DFT results

Zr₃Hf(0001) slab (P6₃/mmc, hexagonal), 7.6-Å-thick slab / DFT (PBEsol) / surface energy: 1.79 J/m2
CaHgF2I2 (R-3m) / PET-MAD-S 1.6 (machine-learned potential) / volume: 25.5 Å³/atom
L12 Al₃Sc / DFT-LDA / density of states within about 0.4 eV of the Fermi level: 0.303 states/eV per atom
InAlSc₆Y₂N₁₀ (P1, triclinic) / vdW-DF-C09 (remark: doubtful: it includes the strain energy of another functional's geometry) / energy of mixing from YSc3InN5 and YSc3AlN5 in the Cm structure: 5.305 meV/atom
ilmenite-type NbLiO₃ (R3̄, rhombohedral) / DFT (PBE) / bulk modulus: 82 GPa; vs expt.: NbLiO3 (R3c): bulk modulus = 112 GPa
TiZrO₄ (P2₁/m, monoclinic) / CHGNet 0.3.0 (machine-learned potential) / volume: 18.7 Å³/atom
tetra-auricupride (CuAu) / DFT-LDA / density of states within about 0.2 eV of the Fermi level: 0.295 states/eV per atom / mean Fermi velocity: 9.373 10⁵ m/s
MoNbZr₂N₄ (Pmm2, orthorhombic), neutral vacancy on the Mo sublattice, supercell of 32 atoms / DFT-LDA / mean outward shift of the defect site's first shell of neighbours: 0.145 Å / largest shift of a host atom: 0.191 Å
ZrSn2Se3S3, sheet / DFT (PBEsol) / mean electron effective mass: 0.48 m_e
Cu2WS4 (P-42m) / vdW-DF-cx (remark: doubtful: it includes the strain energy of another functional's geometry) / formation energy: -0.50 eV/atom
AlCl3, neutral Al vacancy in a sheet, 32-atom cell / DFT-LDA / ionization energy: 7.38 eV
Ag(111) slab (Fm3̄m, cubic), 21.1-Å-thick slab / DFT (PBEsol) / mean distance to the nearest neighbour: 2.862 Å / distance between the film's outermost nuclei: 18.72 Å / shortest distance between two atoms: 2.856 Å
BiCuOTe(100) slab (P4/nmm, tetragonal), 4.1-Å-thick slab / PET-OMat-S (machine-learned potential) / surface energy: 0.25 J/m2
CuSi₂N₃(110) slab (Cmc2₁, orthorhombic), 4.7-Å-thick slab / DFT (PBEsol) / ionization energy: 5.67 eV
PtSnSe₄ (C2/m, monoclinic), ultrathin sheet, 2-layer / rev-vdW-DF2 / ionization energy: 5.55 eV
GeSi₁₁ (Cm, monoclinic), neutral vacancy on the Si sublattice (site 11 of 11), supercell of 36 atoms / LAK (remark: doubtful: the moment doesn't fit the electron count, so bands are partly filled on this k-mesh) / net spin moment of the cell: 0.500 μB / largest spin moment on one atom: 0.193 μB
ScCuSe₂(110) slab (I4̄2d, tetragonal), 4.0-Å-thick slab / rev-vdW-DF2 (remark: doubtful: it includes the strain energy of another functional's geometry) / surface energy: 0.34 J/m2
Al₃AsP₂ (Cmc2₁, orthorhombic) / PET-OMat-S (machine-learned potential) / shear modulus (Hill average): 44.26 GPa / Young's modulus (Hill average): 111.5 GPa / highest zone-centre vibration of the computed cell: 427.0 cm⁻¹ / energy of mixing from AlP and AlAs in the P63mc structure: 1.026 meV/atom
Al₄GaInAs₆ (C222, orthorhombic) / DFT (PBEsol) / mean distance from In to its 4 nearest neighbours: 2.605 Å
AlGa₃O₆ (R3, rhombohedral), neutral vacancy on the O sublattice (site 1 of 2), supercell size: 40 atoms, reference: pure elements / r²SCAN+D4 / formation energy: 5.46 eV
MgO (Fm-3m), (001) surface, 8.4 Å film / DFT (PBE) (remark: doubtful: it includes the strain energy of another functional's geometry) / surface energy: 0.83 J/m2; vs expt.: surface energy = 1.15 J/m² ((001) face, extrapolated to 0 K)
Nb₂BiTaLi₄O₁₂ (R3, rhombohedral) / SevenNet-0 (machine-learned potential) / volume: 11.3 Å³/atom
Mo₂W₂SeS₃Te₄, ultrathin sheet / DFT (PBEsol) (remark: doubtful: it includes the strain energy of another functional's geometry) / energy of mixing from WMoS2Te2 and WMoSe2Te2 as such sheets: -1.516 meV/atom
Al₄CuRh(100) slab (I422, tetragonal), 11.9-Å-thick slab / PET-MAD-S 1.6 (machine-learned potential) / surface energy: 1.67 J/m2
hexagonal LaCl₃(0001) slab, 4.4-Å-thick slab / PW91 / theoretical smallest direct gap: 4.718 eV; vs expt.: bulk LaCl3 (P63/m): band gap = 7.0 eV
Ti₄CN(100) slab (Cmmm, orthorhombic), 14.1-Å-thick slab / DFT (PBEsol) (remark: doubtful: it includes the strain energy of another functional's geometry) / surface energy: 2.95 J/m2
Zr₂Ba₂N₃F₃ (P4̄m2, tetragonal), neutral vacancy on the F sublattice (4-fold site), supercell of 30 atoms / DFT (PBE) / mean outward shift of the defect site's first shell of neighbours: -0.056 Å / largest shift of a host atom: 0.157 Å
Al₂VTi₃C₂ (P3m1, trigonal), Ta replacing Ti (site 3 of 3), 1/12 substitution / r2SCAN meta-GGA / lattice constant a: 3.007 Å / lattice constant c: 13.60 Å / mean distance from the doped site to its 3 nearest neighbours: 2.136 Å / change in volume per atom: 0.249 %
2H-AlN, C replacing N, 12.5% C doping, -0.5% biaxial strain in the (0001) plane / vdW-DF-cx / largest spin moment on one atom: 0.556 μB
Zn4Se2TeS (I-42m), (100) surface, 14.2 Å film / DFT (PBEsol) / electron affinity: 4.13 eV
alpha-Ta₂C (P3̄m1, trigonal) / DFT (PBE) / density of states within about 0.4 eV of the Fermi level: 0.268 states/eV per atom
ZrSn3Se3S5 (P1) / PET-MAD-S 1.6+D3(BJ) (machine-learned potential) / volume: 24.2 Å³/atom